Computed values

Formula & Space group & Functional & Result & lab value \\
\hline
MgSbS$_2$Br & C2/m, #12 & r2SCAN & electron density-of-states effective mass 1.30 m_e; effective electron mass m$_n$* in the direction of lowest mass 0.21 m_e; m*$_e$ along the heaviest axis 5.36 m_e; energy separation to the next conduction band at the CBM 0.88 eV; m*$_{DOS}$,h 3.01 m_e; effective hole mass m$_h$* along the direction of smallest mass 1.76 m_e & - \\
KMn2SbSe & I4mm & r2SCAN & electron density-of-states effective mass 2.10 m_e; effective electron mass m$_n$* in the direction of lowest mass 1.27 m_e; m*$_e$ along the heaviest axis 1.61 m_e; energy separation to the next conduction band at the CBM 0.24 eV; m*$_{DOS}$,h 1.63 m_e; effective hole mass m$_h$* along the direction of smallest mass 0.28 m_e & - \\
CuHgSI & Pmc21 & r2SCAN+D4 & electron density-of-states effective mass 0.23 m_e; smallest splitting between the lowest and next conduction bands near the conduction band minimum 0.53 eV; effective electron mass m$_n$* in the direction of lowest mass 0.19 m_e; m*$_e$ along the heaviest axis 0.31 m_e; energy separation to the next conduction band at the CBM 0.66 eV; m*$_{DOS}$,h 2.92 m_e & - \\
Cs2TlSbI6 & I4/m & r2SCAN+rVV10 & electron density-of-states effective mass 0.48 m_e; effective electron mass m$_n$* in the direction of lowest mass 0.07 m_e; m*$_e$ along the heaviest axis 1.35 m_e; energy separation to the next conduction band at the CBM 0.30 eV; m*$_{DOS}$,h 0.15 m_e; effective hole mass m$_h$* along the direction of smallest mass 0.13 m_e & - \\
2H-tungsten diselenide & P6$_3$/mmc, #194 & r2SCAN & electron density-of-states effective mass 1.65 m_e; effective electron mass m$_n$* in the direction of lowest mass 0.47 m_e; m*$_e$ along the heaviest axis 0.53 m_e; energy separation to the next conduction band at the CBM 0.88 eV; m*$_{DOS}$ of holes (r2SCAN) 0.85 m_e; effective hole mass m$_h$* along the direction of smallest mass 0.77 m_e & WSe2 (monolayer, P63/mmc): hole mass 0.45 m_e (monolayer, temperature dependence of Shubnikov-de Haas oscillation amplitude) \\
InRhSe2Cl2 & P2_1/m & r2SCAN+rVV10 & electron density-of-states effective mass 2.75 m_e; effective electron mass m$_n$* in the direction of lowest mass 0.51 m_e; m*$_e$ along the heaviest axis 5.30 m_e; energy separation to the next conduction band at the CBM 0.47 eV; m*$_{DOS}$,h 1.23 m_e; effective hole mass m$_h$* along the direction of smallest mass 0.18 m_e & - \\
In$_2$O$_2$ICl & Pmm2, #25 & r2SCAN+rVV10 & electron density-of-states effective mass 0.29 m_e; effective electron mass m$_n$* in the direction of lowest mass 0.25 m_e; m*$_e$ along the heaviest axis 0.32 m_e; energy separation to the next conduction band at the CBM 2.52 eV; m*$_{DOS}$,h 2.74 m_e; effective hole mass m$_h$* along the direction of smallest mass 0.19 m_e & - \\
HgAs2O6 & P-31m & r2SCAN & electron density-of-states effective mass 0.23 m_e; effective electron mass m$_n$* in the direction of lowest mass 0.23 m_e; m*$_e$ along the heaviest axis 0.24 m_e; energy separation to the next conduction band at the CBM 4.06 eV; m*$_{DOS}$,h 6.98 m_e; effective hole mass m$_h$* along the direction of smallest mass 0.74 m_e & - \\
K$_2$AgAsBr$_6$ & Fm$\bar{3}$m, #225 & r2SCAN+rVV10 & electron density-of-states effective mass 0.67 m_e; effective electron mass m$_n$* in the direction of lowest mass 0.27 m_e; m*$_e$ along the heaviest axis 0.27 m_e; energy separation to the next conduction band at the CBM 2.62 eV; m*$_{DOS}$,h 0.92 m_e; effective hole mass m$_h$* along the direction of smallest mass 0.34 m_e & - \\
Rb$_2$NaScCl$_6$ & Fm$\bar{3}$m, #225 & r2SCAN+rVV10 & electron density-of-states effective mass 12.36 m_e; effective electron mass m$_n$* in the direction of lowest mass 3.90 m_e; m*$_e$ along the heaviest axis 3.90 m_e; energy separation to the next conduction band at the CBM 0.00 eV; m*$_{DOS}$,h 8.18 m_e; effective hole mass m$_h$* along the direction of smallest mass 2.13 m_e & - \\
AgSbI$_4$ & P2/m, #10 & r2SCAN+rVV10 & electron density-of-states effective mass 0.41 m_e; effective electron mass m$_n$* in the direction of lowest mass 0.21 m_e; m*$_e$ along the heaviest axis 0.75 m_e; energy separation to the next conduction band at the CBM 0.81 eV; m*$_{DOS}$,h 2.89 m_e; effective hole mass m$_h$* along the direction of smallest mass 0.77 m_e & - \\
magnesium orthoborate & R$\bar{3}$c, #167 & r2SCAN+rVV10 & electron density-of-states effective mass 0.47 m_e; effective electron mass m$_n$* in the direction of lowest mass 0.37 m_e; m*$_e$ along the heaviest axis 0.53 m_e; energy separation to the next conduction band at the CBM 2.03 eV; m*$_{DOS}$,h 3.27 m_e; effective hole mass m$_h$* along the direction of smallest mass 1.05 m_e & - \\
Li$_2$Ba$_3$CuAs$_3$ & P$\bar{6}$m2, #187 & r2SCAN+rVV10 & electron density-of-states effective mass 2.08 m_e; effective electron mass m$_n$* in the direction of lowest mass 0.61 m_e; m*$_e$ along the heaviest axis 2.13 m_e; energy separation to the next conduction band at the CBM 0.32 eV; m*$_{DOS}$,h 0.97 m_e; effective hole mass m$_h$* along the direction of smallest mass 0.29 m_e & - \\
AsSeI & P2$_1$2$_1$2$_1$, #19 & r2SCAN+rVV10 & electron density-of-states effective mass 1.348 m_e; effective electron mass m$_n$* in the direction of lowest mass 0.36 m_e; m*$_e$ along the heaviest axis 1.396 m_e; energy separation to the next conduction band at the CBM 0.00 eV; m*$_{DOS}$,h 3.083 m_e; effective hole mass m$_h$* along the direction of smallest mass 1.303 m_e & - \\
TeO3 & R-3c & r2SCAN & electron density-of-states effective mass 0.54 m_e; effective electron mass m$_n$* in the direction of lowest mass 0.45 m_e; m*$_e$ along the heaviest axis 0.63 m_e; energy separation to the next conduction band at the CBM 5.00 eV; m*$_{DOS}$,h 9.90 m_e; effective hole mass m$_h$* along the direction of smallest mass 2.72 m_e & - \\
Ra$_3$SnS$_4$ & R3m, #160 & r2SCAN+rVV10 & electron density-of-states effective mass 0.74 m_e; effective electron mass m$_n$* in the direction of lowest mass 0.42 m_e; m*$_e$ along the heaviest axis 0.78 m_e; energy separation to the next conduction band at the CBM 0.36 eV; m*$_{DOS}$,h 0.59 m_e; effective hole mass m$_h$* along the direction of smallest mass 0.53 m_e & - \\
Rb$_2$NaTlI$_6$ & Fm$\bar{3}$m, #225 & r2SCAN+rVV10 & electron density-of-states effective mass 0.17 m_e; effective electron mass m$_n$* in the direction of lowest mass 0.19 m_e; m*$_e$ along the heaviest axis 0.19 m_e; energy separation to the next conduction band at the CBM 3.90 eV; m*$_{DOS}$,h 5.30 m_e; effective hole mass m$_h$* along the direction of smallest mass 1.33 m_e & - \\
PbLuCuS3 & Cmcm & r2SCAN & electron density-of-states effective mass 1.824 m_e; effective electron mass m$_n$* in the direction of lowest mass 0.43 m_e; m*$_e$ along the heaviest axis 0.906 m_e; energy separation to the next conduction band at the CBM 0.50 eV; m*$_{DOS}$,h 3.076 m_e; effective hole mass m$_h$* along the direction of smallest mass 1.155 m_e & - \\
AgYS$_2$ & I4$_1$md, #109 & r2SCAN & electron density-of-states effective mass 0.29 m_e; effective electron mass m$_n$* in the direction of lowest mass 0.227 m_e; m*$_e$ along the heaviest axis 0.342 m_e; energy separation to the next conduction band at the CBM 0.31 eV; m*$_{DOS}$,h 2.045 m_e; effective hole mass m$_h$* along the direction of smallest mass 0.42 m_e & - \\
TlCrGeS$_4$ & P2/m, #10 & r2SCAN & electron density-of-states effective mass 1.96 m_e; effective electron mass m$_n$* in the direction of lowest mass 0.72 m_e; m*$_e$ along the heaviest axis 27.08 m_e; energy separation to the next conduction band at the CBM 0.53 eV; m*$_{DOS}$,h 1.51 m_e; effective hole mass m$_h$* along the direction of smallest mass 0.29 m_e & - \\
sodium antimonite & C2/c, #15 & r2SCAN & electron density-of-states effective mass 0.45 m_e; effective electron mass m$_n$* in the direction of lowest mass 0.28 m_e; m*$_e$ along the heaviest axis 0.71 m_e; energy separation to the next conduction band at the CBM 1.66 eV; m*$_{DOS}$,h 2.27 m_e; effective hole mass m$_h$* along the direction of smallest mass 0.62 m_e & - \\
CaPbI$_4$ & Pmma, #51 & r2SCAN & electron density-of-states effective mass 1.52 m_e; effective electron mass m$_n$* in the direction of lowest mass 0.10 m_e; energy separation to the next conduction band at the CBM 1.18 eV; m*$_{DOS}$,h 0.87 m_e; effective hole mass m$_h$* along the direction of smallest mass 0.73 m_e; effective hole mass m$_h$* along the direction of largest mass 1.36 m_e & - \\
Ac2CoFeO6 & C2/m & r2SCAN+U & electron density-of-states effective mass 1.92 m_e; smallest splitting between the lowest and next conduction bands near the conduction band minimum 0.01 eV; effective electron mass m$_n$* in the direction of lowest mass 0.77 m_e; m*$_e$ along the heaviest axis 1.48 m_e; energy separation to the next conduction band at the CBM 0.05 eV; m*$_{DOS}$,h 3.91 m_e & - \\
silicon diiodide & R$\bar{3}$m, #166 & r2SCAN+D4 & electron density-of-states effective mass 0.48 m_e; smallest splitting between the lowest and next conduction bands near the conduction band minimum 0.37 eV; effective electron mass m$_n$* in the direction of lowest mass 0.25 m_e; m*$_e$ along the heaviest axis 2.25 m_e; energy separation to the next conduction band at the CBM 0.47 eV; m*$_{DOS}$,h 3.43 m_e & - \\